Calculated properties

GFN1-xTB (tight binding) run on hexagonal GeSi in P63/mmc finished: volume = 18.6 A^3/atom
DFT-PBE run on monoclinic C5Ge2Si4Sn3 in Cm, external pressure of 1.5 GPa finished: volume = 15.4 A^3/atom
DFT-PBE run on fluorite-type Al2Cu, -1.5% (001) biaxial strain finished: volume = 15.9 A^3/atom; vs measured: unstrained Al2Cu (I4/mcm): volume 14.96 Å³/atom (diffraction)
DFT-r2SCAN run on tetragonal indium gallium aluminum phosphide (InGaAl2P4) in P-4m2 finished: volume = 21.6 A^3/atom
EAM (force field) run on monoclinic intermetallic ZrW2Mo in P2/m, external pressure of 10 GPa finished: volume = 16.3 A^3/atom
DFT-PBE run on wurtzite indium(III) arsenide finished: volume = 29.6 A^3/atom; vs measured: InAs (F-43m): volume 27.79 Å³/atom (diffraction)
PET-OMAD-S (machine-learned potential) run on monoclinic gold copper antimonide (AuCu3Sb4) in P2/m finished: volume = 19.9 A^3/atom
LAK run on tetragonal intermetallic Fe3PtPd2 in P4/mmm finished: volume = 14.6 A^3/atom
DFT-r2SCAN run on tetragonal sodium gallium telluride (NaGaTe2) in I4/mcm finished: volume = 28.9 A^3/atom
DFT-PBE run on orthorhombic intermetallic Cu3Sn in Pmmn, +0.8% (001) biaxial strain finished: volume = 14.7 A^3/atom; vs measured: unstrained Cu3Sn (Pmmn): volume 14.05 Å³/atom (diffraction)
vdW-DF-C09 run on pyrite-type ruthenium oxide finished: volume = 9.4 A^3/atom; vs measured: RuO2 (P42/mnm): volume 10.45 Å³/atom (diffraction)
DFT-PBEsol run on tetragonal strontium titanium hafnium oxide (Sr2TiHfO6) in I4/m finished: volume = 12.6 A^3/atom
DFT-PBE run on Fe3Co4Ni5 in Pmmm finished: volume = 11.1 A^3/atom
PBEsol+D3 run on α-SnO in P4/nmm finished: volume = 16.4 A^3/atom; vs measured: volume 17.48 Å³/atom (diffraction)
PBE+D3(BJ) run on trigonal gallium aluminum arsenide (GaAlAs2) in P3m1, external pressure of 0.5 GPa finished: volume = 22.8 A^3/atom
DFT-PBEsol run on orthorhombic O6Si2Sn in C222, uniaxial [010] strain of +2.4% finished: volume = 16.4 A^3/atom
PET-OMAD-S (machine-learned potential) run on In5AlN3Sb3 in Pm finished: volume = 23.1 A^3/atom
PET-OMAD-S (machine-learned potential) run on Hf4Mo2CN5 in P-3m1 finished: volume = 10.9 A^3/atom
SevenNet-l3i5 (machine-learned potential) run on tetragonal barium zirconium lead oxide (Ba2ZrPbO6) in P4/mmm finished: volume = 15.9 A^3/atom
DFT-PBEsol run on Cd2Ta2O7 in Fd-3m, +1.5% biaxial strain in the (001) plane finished: volume = 13.0 A^3/atom; vs measured: unstrained Cd2Ta2O7 (Fd-3m): volume 12.71 Å³/atom (diffraction)
DFT-PBE run on monoclinic gallium aluminum arsenide (GaAl2As3) in Cm, Cm site ordering, fraction of unlike pairs = 44% finished: volume = 23.7 A^3/atom
PET-OMAD-S (machine-learned potential) run on SnWO5 in I4mm finished: volume = 18.6 A^3/atom
PET-OMat-S (machine-learned potential) run on monoclinic HfN4Si2 in Pm, uniaxial [010] strain of -2% finished: volume = 12.1 A^3/atom
GFN1-xTB (tight binding) run on trigonal Ge9Si6Sn in P3m1 finished: volume = 23.7 A^3/atom